Calculated properties

compound	space group	system	functional	remark	result	experimental value
NaO₃	Imm2	-	TM	-	electronic density of states near the Fermi level (within about 0.2 eV) 0.340 states/eV per atom; average vF 2.214 10⁵ m/s	-
Co₅Pd₃(112̄0) surface	R3m	6.5 Å film	DFT-PBEsol	-	work function Φ 4.62 eV	-
RuNi₄Si₁₀	C2/m	substitutional cobalt impurity at the nickel site (site 2 of 2), 1 in 12	DFT-r2SCAN	-	energy of substitution -0.41 eV	-
HfW₃N₂	P4mm	substitutional fluorine impurity at the nitrogen site (next to 4 Hf and 2 W), 1 in 8	DFT-r2SCAN	-	energy of substitution 0.88 eV	-
Ru₂PtCuAl₂	Cmmm	-	r2SCAN+SOC	-	electronic density of states near the Fermi level (within about 0.4 eV) 0.751 states/eV per atom	-
NbCoAl	I4mm	substitutional hafnium impurity at the niobium site, 1 in 9	DFT-PBEsol	-	energy of substitution -0.06 eV	-
Mg5RhAg	P4/mmm	Pd substituting for Rh, 1 in 4	optB86b-vdW	doubtful: it includes the strain energy of another functional's geometry	energy of substitution -0.30 eV	-
ordered ScP₀.₅Sb₀.₅	P4/mmm	-	DFT-HSE06	-	electronic density of states near the Fermi level (within about 0.4 eV) 0.098 states/eV per atom	-
YHOSe(010) surface	P2₁/m	17.8 Å film	DFT (LDA)	-	calculated energy gap 2.20 eV	-
Hf₆AuAs₂(101̄0) surface	P6̄2m	19.3 Å film	DFT-PBEsol	-	surface energy γ 1.86 J/m^2	-
BiAlF₆	R3̄	neutral aluminum monovacancy, 32-atom cell	DFT-r2SCAN	-	net spin magnetisation per cell 3 μB; largest atomic spin magnetic moment 0.296 μB	-
Ni₄AgIn	F4̄3m	-	PBEsol+DMFT	not the ground state	maximum dynamically screened moment of a d shell in the paramagnetic state 0.166 μB; instantaneous d-shell moment (maximum over sites) 1.000 μB	-
Ni₂CuAl₃	P2₁/m	neutral oxygen interstitial, 24-atom cell, from the pure elements	DFT-HSE06	doubtful: it includes the strain energy of another functional's geometry	energy of formation -0.61 eV	-
Ca₂PtPd₃Al₄	P4̄m2	neutral aluminum monovacancy (site 3 of 3), 30-atom cell	DFT-r2SCAN	-	mean radial shift ⟨Δr⟩ of the defect's first neighbours (negative if inward) -0.224 angstrom; largest atomic shift in the host crystal 0.428 angstrom	-
Al₂S₃	I4₁md	substitutional antimony impurity at the sulfur site (3-fold site), 1 in 24	PBEsol+SOC	-	net spin magnetisation per cell 0.994 μB; largest atomic spin magnetic moment 0.261 μB; largest magnitude of the atomic orbital moment μL 0.024 μB	-
ordered Cs₀.₂₅Rb₀.₇₅Au	R3̄m	-	PET-OMat-S (machine-learned potential)	-	bulk elastic modulus 12 GPa	-
FeCo₂F₆	P3̄1m	-	DFT-PBEsol	-	a 4.938 angstrom; c-axis lattice parameter 4.743 angstrom	-
NiV₂O₆(001) surface	C2/c	10.6 Å film	r2SCAN+rVV10	doubtful: it includes the strain energy of another functional's geometry	surface energy γ 1.05 J/m^2	-
Bi₂S₂Te	R3̄m	freestanding sheet, 3 layers	HSE06+D3	-	cleavage energy Ecl 0.23 J/m^2	-
Ba₂Sr₇	P3̄m1	neutral strontium monovacancy (next to 3 Ba and 5 Sr), 36-atom cell, Ba-rich	DFT (LDA)	doubtful: it includes the strain energy of another functional's geometry	energy of formation 2.16 eV	-
Ti₄SnTe₈	R3̄m	neutral titanium monovacancy (site 2 of 2), 26-atom cell	DFT-PBEsol	doubtful	net spin magnetisation per cell 0.000 μB; largest atomic spin magnetic moment 0.000 μB	-
FeGa	R3̄m	-	DFT-r2SCAN	-	a 12.47 angstrom; c-axis lattice parameter 7.696 angstrom	a = 12.437, c = 7.764 Å (powder diffraction refinement)
Zr3Ti2Sb3	P63/mcm	V substituting for Ti, 1 in 8	DFT-PBEsol	-	energy of substitution 0.94 eV	-
Rb₂K₄Tl₂SeCl₇	C2/m	close pair	DFT-HSE06	-	d_min(Se–Se) 3.860 angstrom	-
MgRuNiGa(110) surface	F4̄3m	8.4 Å film	r2SCAN+rVV10	doubtful	electronic density of states near the Fermi level (within about 0.2 eV) 0.716 states/eV per atom	-
ordered Hf₀.₂₅Ti₀.₇₅O₂	Cm	-	DD-RSH-CAM	-	calculated widest band gap in the vicinity of the Fermi level 5.056 eV; calculated E_gap (HOMO-LUMO) 5.056 eV	-
YZr₂Zn	P4mm	neutral zirconium monovacancy (next to 1 Y, 4 Zn and 8 Zr), 32-atom cell	r2SCAN+SOC	-	electronic density of states near the Fermi level (within about 0.4 eV) 0.956 states/eV per atom	-
Li2CdSiTe2Se2	C2	-	rev-vdW-DF2	-	E_form -0.65 eV per atom	-
CoCr₂Te₄(110) surface	C2/m	11.2 Å film	DFT-HSE06	-	work function Φ 5.21 eV	-
Y₄SbAsSe₂	P2/m	neutral arsenic antisite on the selenium site (site 1 of 2), 32-atom cell	MVS	-	electronic density of states near the Fermi level (within about 0.4 eV) 0.299 states/eV per atom	-
CsCl-type CoSi	Pm-3m	Re substituting for Co, 1 in 16	r2SCAN+rVV10	-	energy of substitution 0.61 eV	-
Mg₂Pb₂SnS₅	R3m	neutral magnesium monovacancy (site 1 of 2), 30-atom cell	DFT-r2SCAN	-	calculated widest band gap in the vicinity of the Fermi level 0.992 eV; calculated E_gap (HOMO-LUMO) 0.276 eV	-